Compound & Symmetry & System & Functional & Remark & Ionization energy [eV] & measured \\
\hline
Sb₆S₄Se₂Te₃ & Cm & nanosheet, 2-layer stack & HLE17 & doubtful & 6.04 & - \\
GeS & P6₃mc & nanosheet, 3-layer stack & HISS & doubtful & 6.96 & GeS (orthorhombic layered, Pnma): ionisation energy 5.74 eV (XPS) \\
CsRbO & R3m & (112̄0) surface, t_film = 10.3 Å & MGGAC & - & 2.03 & - \\
NiCl2 & P63mc & sheet, 2 layers & TASK & - & 7.39 & - \\
Mg2C & Fm-3m & (111) surface, 12.5 Å film & PBEsol & - & 3.02 & - \\
Al₂O₃ & C2/c & (010) surface, t_film = 5.7 Å & LDA & - & 7.15 & - \\
K2PuCl6 & C2/m & (001) surface, 12.0 Å film & HSE06 & doubtful: the cells may differ in a second way, such as a distortion that only some of them made, so their differences needn't come from the stated change & 7.88 & - \\
Ce₂N₂Se & P3̄m1 & (101̄1) surface, t_film = 15.1 Å & PBEsol & - & 2.77 & - \\
Pb₆Se₅ & C2/m & (010) surface, t_film = 6.3 Å & PBEsol & - & 4.80 & - \\
Li2HfBr6 & P-31m & sheet, 2 layers & TM & - & 7.35 & - \\
CdZn₄Se₄Te & I4̄m2 & (100) surface, t_film = 4.1 Å & r2SCAN & - & 5.68 & - \\
LiSnBr₃ & R3c & (112̄0) surface, t_film = 7.2 Å & HSE06 & - & 6.67 & - \\